hybrid DFT (HSE06) predicts that CuCNS [P6₃mc, hexagonal] ((101̄0) biaxial strain, ε = +0.5%) has a calculated smallest direct gap of 3.677 eV. In experiments on CuCNS (rhombohedral beta-CuCNS, R3m), the smallest direct gap is 3.84 eV (film, UV-vis absorption). TPSS predicts that Cd2SeTe [Pmn21] has a calculated smallest direct gap of 0.557 eV. DFT (LDA) predicts that LiCaBN2 [I-4m2] has a calculated smallest direct gap of 2.637 eV. hybrid DFT (HSE06) gives AgTlI₂ [I4/mcm, tetragonal] a calculated smallest direct gap of 2.238 eV. DD-r²SCANH predicts that ZnS [P3m1] (-1.5% biaxial strain in the (10-10) plane, other dimensions held) has a calculated smallest direct gap of 4.042 eV. Experimentally, unstrained ZnS (F-43m) has a band gap of 3.7 eV (295 K, optical transmission). hybrid DFT (HSE06) gives ordered Rb₀.₅Li₀.₅O [P6₃/mmc, hexagonal] a calculated smallest direct gap of 3.115 eV. hybrid DFT (HSE06) gives NaAlS2 [I-4m2] a calculated smallest direct gap of 4.007 eV. QSGW gives B₂PN [R3m, rhombohedral] a calculated smallest direct gap of 2.740 eV. HISS predicts that Cu₂SiS₃ [Cmc2₁, orthorhombic] ((010) biaxial strain, ε = +1.5%) has a calculated smallest direct gap of 3.043 eV. In experiments on unstrained Cu2SiS3 (Cc), the band gap is 2.56 eV (powder). PBE0-1/3 gives tetragonal silicon(IV) sulfide ((001) biaxial strain, ε = -1.6%) a calculated smallest direct gap of 5.575 eV, an energy relative to the unstrained cell of 1.134 meV/atom and a mean in-plane stress, positive in tension of -0.455 GPa. HSEsol predicts that Cd₅Be₃Se₄Te₄ [R3m, rhombohedral] has a calculated smallest direct gap of 0.951 eV. RS-DDH+SOC predicts that LaBiGa₂O₆ [Imm2, orthorhombic] has a calculated smallest direct gap of 4.314 eV. DFT (r2SCAN) predicts that Ca₄BiS₂I [I4/mmm, tetragonal] has a calculated smallest direct gap of 1.479 eV. HISS gives BeCdSeTe [Pmm2, orthorhombic] (under biaxial strain of +1.5% in the (100) plane, other dimensions fixed) a calculated smallest direct gap of 2.021 eV, an energy relative to the unstrained cell of 5.003 meV/atom and a mean in-plane stress, positive in tension of 2.051 GPa. DD-RSH-CAM gives AlCl₃ (aluminium trichloride) [R3̄, rhombohedral] (under 3 GPa) a calculated smallest direct gap of 8.735 eV. GW (G₀W₀@r²SCAN) predicts that Ga₂AlN₃ [I4̄m2, tetragonal] (under 5 GPa) has a calculated smallest direct gap of 4.246 eV. In experiments on Ga2AlN3 (alloy, P63mc), the band gap is 4.09 eV (film, photoluminescence peak).